Calculated properties

When Pd2Co3In3 in P-62m (on the lattice of Pd2Au3In3) is calculated with MGGAC, the net spin moment is 0.7 μB per atom.
We ran rVV10 on C10H12N2O8S2 in P-1 (P = 2 GPa) and found that its softest optical mode frequency at q = 0 (negative if unstable) is 61.42 cm⁻¹.
When C14H4F6N4 in P-1 is calculated with r²SCAN+D3(BJ), the length of lattice vector b is 8.389 angstrom, the lattice parameter c is 8.516 angstrom, the volumetric mass density is 1.886 g/cm3 and the average nearest-neighbor distance is 1.268 angstrom. In the lab, it shows a = 4.693, b = 8.435, c = 8.485 Å (single crystal, 100 K, single-crystal X-ray diffraction, on the paper's own axes).
When La4Pt3Au in Pmm2 is calculated with DFT (PBEsol), the unit cell dimension a is 3.950 angstrom, the length of lattice vector b is 4.568 angstrom, the lattice parameter c is 11.02 angstrom, the volumetric mass density is 11.17 g/cm3 and the average nearest-neighbor distance is 2.990 angstrom.
When BaSrHf2O6 in Fm-3m is calculated with HSE06 hybrid DFT, the unit cell dimension a is 8.296 angstrom, the volumetric mass density is 7.888 g/cm3 and the average nearest-neighbor distance is 2.246 angstrom.
When Pb3ZrTiRuO9 in Amm2 is calculated with HSE06 hybrid DFT (remark: doubtful: it includes the strain energy of another functional's geometry), the formation energy is -1.9 eV atom⁻¹.
When Sn2As2Te5 in P-3m1 (-0.5% biaxial strain in the (0001) plane) is calculated with r²SCAN+rVV10, the unit cell dimension a is 4.212 angstrom, the lattice parameter c is 17.35 angstrom, the volumetric mass density is 6.385 g/cm3, the average nearest-neighbor distance is 2.975 angstrom, the min. As–1NN distance is 2.846 angstrom and the distance from arsenic to the furthest atom in its first coordination sphere is 3.039 angstrom.
We ran rev-vdW-DF2 on vanadium pentasulfide (V2S5) in Pmmn and found that its optical absorption threshold at 10 per micron is 0.781 eV, its optical reflectance for 589 nm light is 38.35 %, its n(589 nm) is 3.581, its extinction coefficient κ (λ = 589 nm) is 1.499, its n(193 nm) is 0.973 and its extinction coefficient κ (λ = 193 nm) is 1.120.
We ran OFR2 on MoCd12 in Im-3 and found that its DOS near EF (about ±0.4 eV) is 0.444 states/eV per atom.
We ran GFN1-xTB (tight binding) on Ge4SiC5 in Cm (under uniaxial strain of +1% in the [010] direction) and found that its calculated band gap Eg is 0.0 eV.
We ran HSEsol on YRu3AlAs in P-6m2 (remark: doubtful) and found that its DOS near EF (about ±0.2 eV) is 0.577 states/eV per atom.
When La4PSbAs2 in Cmmm (under biaxial strain of -2.25% in the (001) plane) is calculated with CHGNet 0.3.0 (machine-learned potential), the strain energy Es is 5.956 meV/atom and the average in-plane stress (tensile positive) is -1.400 GPa.